compound & space group & method & result & measured \\
\hline
TlAgTcBr6 & P312 & r2SCAN+rVV10 & largest magnetic moment from the spin density integrated over an atomic sphere 2.14 μ_B & - \\
orthorhombic Pt$_2$FeMn & Cmmm, #65 & DFT (r2SCAN) & largest magnetic moment from the spin density integrated over an atomic sphere 3.98 μ_B & - \\
monoclinic Ga$_2$FeLa$_8$ & C2/m, #12 & DFT (r2SCAN) & largest magnetic moment from the spin density integrated over an atomic sphere 2.56 μ_B & - \\
tetragonal Co$_8$YLa$_3$P$_8$ & P4/mmm, #123 & DFT (r2SCAN) & largest magnetic moment from the spin density integrated over an atomic sphere 0.82 μ_B; stabilization energy of the best altermagnetic state over the best competing magnetic state -65 meV per magnetic atom & - \\
monoclinic PdCoY$_2$O$_6$ & P2$_1$/c, #14 & r2SCAN+U & largest magnetic moment from the spin density integrated over an atomic sphere 2.52 μ_B; stabilization energy of the best altermagnetic state over the best competing magnetic state -3.1 meV per magnetic atom & - \\
orthorhombic Fe$_5$Mn$_3$ & Pmm2, #25 & DFT (r2SCAN) & largest magnetic moment from the spin density integrated over an atomic sphere 3.37 μ_B & - \\
orthorhombic V$_4$ZnMgO$_{10}$ & Amm2, #38 & r2SCAN+U & largest magnetic moment from the spin density integrated over an atomic sphere 0.72 μ_B; average spin splitting in the highest 1 eV of occupied states 0.001 eV; avg. spin splitting (CBM to CBM + 1 eV) 0.003 eV; stabilization energy of the best altermagnetic state over the best competing magnetic state 0.5 meV per magnetic atom & - \\
tetragonal PaOS & P4/nmm, #129 & DFT (r2SCAN) & largest magnetic moment from the spin density integrated over an atomic sphere 0.60 μ_B & - \\
tetragonal Zn$_3$Rh$_4$Cr & P4/mmm, #123 & DFT (r2SCAN) & largest magnetic moment from the spin density integrated over an atomic sphere 2.56 μ_B & - \\
trigonal Hf$_2$MnSr$_3$O$_9$ & P$\bar{3}$m1, #164 & r2SCAN+U & largest magnetic moment from the spin density integrated over an atomic sphere 2.59 μ_B & - \\
orthorhombic CrHf$_3$B$_7$ & Cmcm, #63 & DFT (r2SCAN) & largest magnetic moment from the spin density integrated over an atomic sphere 1.04 μ_B & - \\
monoclinic NpKRb$_2$S$_4$ & P2/m, #10 & r2SCAN+rVV10 & largest magnetic moment from the spin density integrated over an atomic sphere 2.38 μ_B & - \\
orthorhombic C$_6$H$_4$Cl$_2$N$_2$Ni & Pnma, #62 & r2SCAN+rVV10 & largest magnetic moment from the spin density integrated over an atomic sphere 1.57 μ_B; average spin splitting in the highest 1 eV of occupied states 0.001 eV; avg. spin splitting (CBM to CBM + 1 eV) 0.001 eV; stabilization energy of the best altermagnetic state over the best competing magnetic state 0.1 meV per magnetic atom & - \\
tetragonal Cr$_2$ThSi$_2$ & I4/mmm, #139 & DFT (r2SCAN) & largest magnetic moment from the spin density integrated over an atomic sphere 3.01 μ_B & ordered moment = 1.2 μB (for Cr, give or take 0.15, at 1.5 K, by neutron diffraction, on a powder) \\
monoclinic ScPd$_2$F$_8$ & C2/m, #12 & DFT (r2SCAN) & largest magnetic moment from the spin density integrated over an atomic sphere 0.29 μ_B & - \\
triclinic Co$_5$NiMgO$_{12}$ & P1, #1 & r2SCAN+U+rVV10 & largest magnetic moment from the spin density integrated over an atomic sphere 1.01 μ_B & - \\
orthorhombic CrF$_3$ & Pnma, #62 & r2SCAN+U & largest magnetic moment from the spin density integrated over an atomic sphere 2.39 μ_B; average spin splitting in the highest 1 eV of occupied states 0.011 eV; avg. spin splitting (CBM to CBM + 1 eV) 0.004 eV; stabilization energy of the best altermagnetic state over the best competing magnetic state 1.6 meV per magnetic atom & CrF3 (R-3c): ordered moment = 3 μB (for Cr, 4.2 K) \\
NiPdUO6 & P42nm & r2SCAN+U & largest magnetic moment from the spin density integrated over an atomic sphere 1.67 μ_B; stabilization energy of the best altermagnetic state over the best competing magnetic state -4.3 meV per magnetic atom & - \\
tetragonal Al$_2$Pd$_3$Ti & P4/mmm, #123 & DFT (r2SCAN) & largest magnetic moment from the spin density integrated over an atomic sphere 0.76 μ_B & - \\
orthorhombic ZnFe & Pmma, #51 & DFT (r2SCAN) & largest magnetic moment from the spin density integrated over an atomic sphere 2.72 μ_B & - \\
AgSeO₄ & Pnma & DFT (r2SCAN) & largest magnetic moment from the spin density integrated over an atomic sphere 0.41 μ_B; average spin splitting in the highest 1 eV of occupied states 0.023 eV; avg. spin splitting (CBM to CBM + 1 eV) 0.007 eV; stabilization energy of the best altermagnetic state over the best competing magnetic state 11 meV per magnetic atom & - \\
NiSeO2 & C2 & r2SCAN+U+rVV10 & largest magnetic moment from the spin density integrated over an atomic sphere 1.58 μ_B & - \\
orthorhombic CrCuKF$_6$ & Pnma, #62 & r2SCAN+U & largest magnetic moment from the spin density integrated over an atomic sphere 2.39 μ_B; stabilization energy of the best altermagnetic state over the best competing magnetic state -4.4 meV per magnetic atom & - \\
IrWO6 & P21/c & DFT (r2SCAN) & largest magnetic moment from the spin density integrated over an atomic sphere 0.62 μ_B; average spin splitting in the highest 1 eV of occupied states 0.014 eV; avg. spin splitting (CBM to CBM + 1 eV) 0.011 eV & - \\